Computed values

When Ga4Al2O9 [P-3c1] is calculated with r²SCAN (on a learned potential's structures, which DFT didn't relax again where its forces were small, with any size correction from that potential's own relaxations), the migration barrier for interstitial Cu along the easiest path is 1.172 eV.
We ran DFT-r2SCAN on AgPd6Ta(113) surface [P4/mmm] and found that its surface energy is 1.72 J/m2.
We ran DFT-HSE06 on ZnLiPS4 [I-4] and found that its calculated band gap is 3.80 eV. As measured, it has an optical gap of 3.38 eV (at an unstated temperature).
We ran DFT-r2SCAN on Y31NbAg32 [Im-3m] (no spin) and found that its volume is 23.6 Å³/atom.
We ran DFT-r2SCAN on a neutral calcium vacancy defect in ZnAg2Ca2 [Immm] and found that its change of the net moment by a vacancy is 0.00 μB.
We ran DFT-r2SCAN on Ni4FeS4 [I-42m] and found that its shear modulus is 41 GPa and its Young's modulus is 106 GPa.
When CoUAs2(102) surface [P4/nmm] is calculated with RPBE, the adsorption energy of C by RPBE is 2.399 eV, the adsorption energy of CH3 by RPBE is 0.33 eV and the adsorption energy of C less that of CH3 by RPBE is 2.07 eV.
We ran DFT-r2SCAN on Nb3B2(221) surface [P4/mbm] and found that its surface energy is 3.23 J/m2.